B2 ZrOs by AM05 -> N(E) within ~0.2 eV of EF 0.202 states/eV per atom, average electron speed at the Fermi level 9.461 10⁵ m/s
tetragonal CrB, -1.5% uniaxial deformation along [100] by rev-vdW-DF2 -> theoretical bandgap energy 0.00 eV [lab value: unstrained CrB (orthorhombic, Bf type, Cmcm): band gap = 0 eV (metallic, no gap)]
SnMoSe4 (P2/m, monoclinic) by r2SCAN (remark: doubtful: it includes the strain energy of another functional's geometry) -> formation energy per atom -0.36 eV atom⁻¹
Ga2PAs (P3m1, trigonal) by PBE -> mean atomic volume 22.4 Å³ per atom
HfSi4Ge5 (Cm, monoclinic) by PET-OMat-S (machine-learned potential) -> formation energy per atom 0.17 eV atom⁻¹
CdZn2Se3 (P3m1), P3m1 order with 17% unlike pairs by r2SCAN -> theoretical bandgap energy 1.27 eV
Ti2SeS (Imm2, orthorhombic), (100)-plane biaxial strain: +1.5% by PBEsol -> average electron speed at the Fermi level 2.224 10⁵ m/s
AgInCuSn (Pm, monoclinic), (001)-plane biaxial strain: -1.2% by LDA -> mean atomic volume 18.7 Å³ per atom
PtIn2 (Fm-3m, cubic) by r2SCAN -> second-order elastic constant C44 33.16 GPa
SnTiO2Se (Pmm2, orthorhombic) by PBEsol -> longest Se–neighbour distance in the first coordination sphere 2.704 Å
MgZnO2 (Cm) by SevenNet-0 (machine-learned potential) -> formation energy per atom -2.07 eV atom⁻¹
NbAs (I41md, tetragonal) by PBEsol (remark: without LO-TO splitting) -> top zone-centre optical mode 271 cm⁻¹ [lab value: highest zone-centre phonon = 275 cm⁻¹ (body-centred tetragonal, non-centrosymmetric (C4v), single crystal, 300 K, Raman spectroscopy)]
delta′-LiAl3 (Pm-3m), +1.5% uniaxial strain along [111], other dimensions held by LDA (remark: without LO-TO splitting) -> top zone-centre optical mode 378 cm⁻¹
Sc3GaN4 (P4/mmm, tetragonal), +3.6% [100]/[001] shear strain by PBEsol (remark: doubtful: the gap is so narrow that the bands may be crossed or inverted) -> theoretical minimum direct band gap 0.066 eV
HfSiO4 (C2/c, monoclinic) by MACE-MPA-0+D3(BJ) (machine-learned potential) -> mean atomic volume 18.5 Å³ per atom [lab value: HfSiO4 (I41/amd): volume = 10.73 Å³/atom (diffraction)]
Ga2TeSe, sheet, +1.5% uniaxial strain along a shortest lattice vector by PBEsol (remark: doubtful) -> ionization energy 5.62 eV
SnGeSi2O8 (Imm2, orthorhombic) by MACE-MPA-0 (machine-learned potential) -> formation energy per atom -2.20 eV atom⁻¹
Mo4SSeTe6, sheet by PBE (remark: doubtful) -> work function Φ 4.71 eV
TaVS5 (I4mm, tetragonal) by optB88-vdW -> N(E) within ~0.2 eV of EF 0.615 states/eV per atom
NbC (P63mc, hexagonal) by r2SCAN -> volumetric mass density 6.200 g/cm³, mean nearest-neighbour distance 2.083 Å, cell length a 3.447 Å, c-axis length 16.39 Å, ⟨d⟩ from the Nb site to its 4 NNs 2.091 Å [lab value: NbC (face-centred cubic, Fm-3m): density = 7.8 g/cm³]
ScTaO4 (P-4m2, tetragonal), pressurized to 10 GPa by LDA -> cell length a 3.425 Å, c-axis length 4.975 Å, volumetric mass density 8.249 g/cm³, mean nearest-neighbour distance 2.000 Å, smallest separation between any tantalum atom and another atom 1.971 Å
Cs2PdAgF6 (Fm-3m) by PBEsol -> mean atomic volume 16.9 Å³ per atom
Ta6AlSiC4 (P-6m2, hexagonal) by PET-OMat-S (machine-learned potential) -> VRH shear modulus G 137.7 GPa, E_VRH 344.7 GPa, second-order elastic constant C11 385.3 GPa, second-order elastic constant C12 135.4 GPa, second-order elastic constant C13 166.7 GPa, second-order elastic constant C33 380.3 GPa
ZrTiP2Cl2, two-dimensional (2D) nanosheet, +1% in-plane biaxial strain by r2SCAN -> theoretical minimum direct band gap 0.520 eV
alpha-Ga4GeO8 by PBEsol -> me* 0.26 m_0
Mn2CuAuIn8 (P422), -2% uniaxial strain along [110] by PBE -> net magnetic moment μ 0.02 μB/atom
MnFeCo4Ni2 (P3m1, trigonal) by PET-OMat-S (machine-learned potential) -> mean atomic volume 10.9 Å³ per atom
RbCdF3 (Pm-3m), -0.75% biaxial strain in the (110) plane by PBE -> mean atomic volume 18.1 Å³ per atom
CsY2CAs (P4mm, tetragonal) by PBEsol (remark: doubtful) -> me* 0.66 m_0
ReMoS2Se2 (P3m1, trigonal) by PBE+D3(BJ) -> mean atomic volume 18.2 Å³ per atom
HfSi2 (Fddd, orthorhombic) by PBEsol -> mean atomic volume 15.7 Å³ per atom [lab value: HfSi2 (Cmcm): volume = 16.23 Å³/atom (diffraction)]
wurtzite BN, +3% equibiaxial strain in (0001), other strain components zero by PBE0@PBE -> theoretical bandgap energy 7.43 eV [lab value: unstrained BN (phase not stated): band gap = 6.4 eV (300 K, indirect)]